First-principles data

beta-acetonitrile (C₂H₃N), under 1 GPa pressure by HSE06+D3 → mean atomic volume 9.3 Å³ per atom; vs experimental value: C2H3N (Cmc21) at ambient pressure: volume 10.74 Å³/atom (206 K, diffraction)
ScInS₃ (Cmc2₁) by rev-vdW-DF2 → mean atomic volume 23.3 Å³ per atom
Ta₃Co₄Ge₄ (Immm) by DFT-r2SCAN → mean atomic volume 13.7 Å³ per atom
LiAg₂BiSe₄ (I-4) by PET-MAD-S 1.6 (machine-learned potential) → mean atomic volume 27.5 Å³ per atom
Co2Sn3 (P-4c2), -2% biaxial strain in the (001) plane by DFT-PBEsol → mean atomic volume 17.1 Å³ per atom
Ni₂Pd₂Cu (Cmcm) by EAM (force field) → mean atomic volume 12.9 Å³ per atom
ZrS5 (Cmcm) by r2SCAN+D3(BJ) → mean atomic volume 22.2 Å³ per atom
Y₆WO₁₂ (R-3), +1% uniaxial strain parallel to [0001] by DFT-r2SCAN → mean atomic volume 13.6 Å³ per atom; vs experimental value: unstrained Y6WO12 (R-3): volume 13.45 Å³/atom (diffraction)
Tl₂Cu₂ZrSe₄ (C2/m) by DFT-r2SCAN → mean atomic volume 23.6 Å³ per atom
Ba₂HfO₄ (I4/mmm), +0.5% equibiaxial strain in (110) by MACE-MPA-0 (machine-learned potential) → mean atomic volume 17.3 Å³ per atom
Co₆Ag₂FeNi (Amm2) by EAM (force field) → mean atomic volume 12.5 Å³ per atom
Mo2V2C3 (R3m), at 4 GPa by DFT-PBEsol → mean atomic volume 10.2 Å³ per atom
Mg₃La₂LuN₃O₃ (C2/m) by DFT-PBEsol → mean atomic volume 14.1 Å³ per atom
ordered CdSi₀.₅Ge₀.₅O₃ (R-3), ordering with R-3 symmetry, 0% of pairs unlike by DFT-HSE06 → mean atomic volume 10.9 Å³ per atom
Fe₄IrCoGe₂ (P-4m2) by MACE-MPA-0 (machine-learned potential) → mean atomic volume 12.5 Å³ per atom
ordered InTe₀.₅S₀.₅ (Ima2) by DFT-PBEsol → mean atomic volume 27.7 Å³ per atom
CrMnAl (I4mm) by mBEEF → mean atomic volume 11.6 Å³ per atom
CeNiAl (P-62m) by r2SCAN+rVV10 → mean atomic volume 18.0 Å³ per atom
Be₃CdHg₃S₇ (R3m) by DFT-r2SCAN → mean atomic volume 20.6 Å³ per atom
ZrTi2Pt2NiGe3 (Cm) by DFT-r2SCAN → mean atomic volume 17.3 Å³ per atom
rorisite (CaFCl) (P4/nmm), +1.2% biaxial strain in the (001) plane by PET-OMAD-S (machine-learned potential) → mean atomic volume 16.8 Å³ per atom; vs experimental value: unstrained CaFCl (P4/nmm): volume 17.23 Å³/atom (diffraction)
C14H10N2 (P21/c), at 1 GPa by PBEsol+D3 → mean atomic volume 8.1 Å³ per atom; vs experimental value: C14H10N2 (P21/c) at ambient pressure: volume 9.51 Å³/atom (296 K, diffraction)
ZnNbVO₆ (Cm), +2% uniaxial strain parallel to [100] by DFT-HSE06 → mean atomic volume 11.8 Å³ per atom
PbHfO₃ (P4mm) by DFT-r2SCAN → mean atomic volume 14.1 Å³ per atom; vs experimental value: PbHfO3 (Pbam): volume 14.10 Å³/atom (100 K, diffraction)
LiBSe2 (I-42d), -1% uniaxial strain along [001] by DFT (LDA) → mean atomic volume 16.9 Å³ per atom
FeSn2 (Fddd) by DFT-PBEsol → mean atomic volume 18.3 Å³ per atom; vs experimental value: FeSn2 (I4/mcm): volume 18.92 Å³/atom (295 K, diffraction)
SrIrNi (Imma) by SevenNet-0 (machine-learned potential) → mean atomic volume 18.3 Å³ per atom
MgZn4O5 (Immm), -1% biaxial strain in the (001) plane by DFT-r2SCAN → mean atomic volume 9.6 Å³ per atom
Al₄ZrGeO₁₀ (Amm2) by rigid-ion Morse (force field) → mean atomic volume 10.5 Å³ per atom
LaMnAl₆ (P4/mmm), opposite spins on successive (001) layers by DFT-r2SCAN → mean atomic volume 19.6 Å³ per atom
PtBiSn6 (R-3) by DFT-PBEsol → mean atomic volume 26.6 Å³ per atom
Hg3Se2Te (P31m) by DFT-r2SCAN (remark: doubtful) → mean atomic volume 31.6 Å³ per atom